## ordered Ta0.25Nb0.75N (Pmm2, #25), (001) in-plane biaxial strain of +3%
DFT (PBEsol) results
remark: without LO-TO splitting
top optical phonon: 573 cm⁻¹

## ordered RbCl0.8I0.2 (P4/mmm, #123)
PET-MAD-S 1.6 (machine-learned potential) results
remark: without LO-TO splitting
top optical phonon: 167 cm⁻¹

## InGaPSb (R3m, #160)
MACE-MPA-0 (machine-learned potential) results
remark: without LO-TO splitting
top optical phonon: 318 cm⁻¹

## defect chalcopyrite zinc indium telluride
DFT (PBEsol) results
remark: without LO-TO splitting
top optical phonon: 182 cm⁻¹
experimental value: highest zone-centre phonon 171 cm⁻¹ (far-infrared reflectivity)

## Mn6IrCoN2 (Fm-3m, #225)
SevenNet-l3i5 (machine-learned potential) results
remark: without LO-TO splitting
top optical phonon: 625 cm⁻¹

## NbSTe (P-6m2), on the lattice of TiSTe
rVV10 results
remark: without LO-TO splitting
top optical phonon: 350 cm⁻¹

## zinc-blende Si0.5Ge0.5, (001) in-plane biaxial strain of +0.5%
DFT (PBEsol) results
remark: without LO-TO splitting
top optical phonon: 405 cm⁻¹
experimental value: Si0.5Ge0.5 (diamond-type random alloy, Fd-3m): highest zone-centre phonon 490 cm⁻¹ (film, 300 K, Raman scattering)

## ordered Sn0.375Si0.625 (P3m1, #156)
PET-OMAD-S (machine-learned potential) results
remark: without LO-TO splitting
top optical phonon: 436 cm⁻¹

## NaAu3S2 (Fd-3m)
MACE-MPA-0 (machine-learned potential) results
remark: without LO-TO splitting
top optical phonon: 318 cm⁻¹

## MoSSe, sheet
DFT-LDA results
remark: without LO-TO splitting
top optical phonon: 433 cm⁻¹

## Zn6S3SeTe2 (P3m1, #156)
PET-OMAD-S (machine-learned potential) results
remark: without LO-TO splitting
top optical phonon: 320 cm⁻¹

## germanium(II) selenide, 2D form, ε_biax = +1.5% in plane
DFT (PBE) results
remark: without LO-TO splitting
top optical phonon: 233 cm⁻¹

## scandium(III) phosphate (I-4, #82), ε_biax = +2.4% in the (001) plane, all other strains zero
DFT (PBE) results
remark: without LO-TO splitting
top optical phonon: 1001 cm⁻¹

## ferroelectric lithium metatantalate, (0001) in-plane biaxial strain of -1.2%
DFT (PBEsol) results
remark: without LO-TO splitting
top optical phonon: 907 cm⁻¹

## 1T-Li2MnO2, [0001] axis strained uniaxially by +1.5%
rigid-ion Morse (force field) results
remark: without LO-TO splitting
top optical phonon: 627 cm⁻¹

## In2AlP2Sb (I-4m2, #119), (001) in-plane biaxial strain of +0.75%
DFT-LDA results
remark: without LO-TO splitting
top optical phonon: 385 cm⁻¹

## MgTiO3 (Pm-3m)
rigid-ion Morse (force field) results
remark: without LO-TO splitting
top optical phonon: 788 cm⁻¹
experimental value: MgTiO3 (R-3): highest zone-centre phonon 714 cm⁻¹ (powder, 293 K, Raman spectroscopy)

## Cd3Zn2S5 (I4/mmm)
SevenNet-l3i5 (machine-learned potential) results
remark: without LO-TO splitting
top optical phonon: 272 cm⁻¹

## Hf3SnO8 (P-43m, #215)
DFT (r2SCAN) results
remark: without LO-TO splitting
top optical phonon: 735 cm⁻¹

## Nb7Mo (Pm-3, #200)
GFN1-xTB (tight binding) results
remark: without LO-TO splitting
top optical phonon: 288 cm⁻¹

## YScInN3 (P3m1), -1% uniaxial strain along [0001]
DFT (PBEsol) results
remark: without LO-TO splitting
top optical phonon: 589 cm⁻¹

## Pb6CdSe7 (R-3m, #166)
MACE-MPA-0 (machine-learned potential) results
remark: without LO-TO splitting
top optical phonon: 175 cm⁻¹

## NbS2, sheet
DFT (PBE) results
remark: without LO-TO splitting
top optical phonon: 391 cm⁻¹

## ThSbTe (P4/nmm, #129)
DFT (PBEsol) results
remark: without LO-TO splitting
top optical phonon: 155 cm⁻¹

## CaCu2GeSe4 (I-4, #82)
MACE-MPA-0 (machine-learned potential) results
remark: without LO-TO splitting
top optical phonon: 224 cm⁻¹

## Mg10ZnPb (P-62m)
PET-OMat-S (machine-learned potential) results
remark: without LO-TO splitting
top optical phonon: 249 cm⁻¹

## ThGa2 (P6/mmm)
DFT (PBEsol) results
remark: without LO-TO splitting
top optical phonon: 266 cm⁻¹

## hcp titanium
DFT (PBE) results
remark: without LO-TO splitting
top optical phonon: 178 cm⁻¹

## CuS (P42/mmc)
DFT-LDA results
remark: without LO-TO splitting
top optical phonon: 372 cm⁻¹
experimental value: CuS (P63/mmc): highest zone-centre phonon 475 cm⁻¹ (film, Raman spectroscopy)

## KCaCO3F (P-6m2), on the lattice of KSrCO3F
DFT (PBE) results
remark: without LO-TO splitting
top optical phonon: 1396 cm⁻¹

## PdHfO3 (R-3, #148)
DFT (PBE) results
remark: without LO-TO splitting
top optical phonon: 589 cm⁻¹

## TaRuO4 (Pmn2_1, #31)
SevenNet-0 (machine-learned potential) results
remark: without LO-TO splitting
top optical phonon: 700 cm⁻¹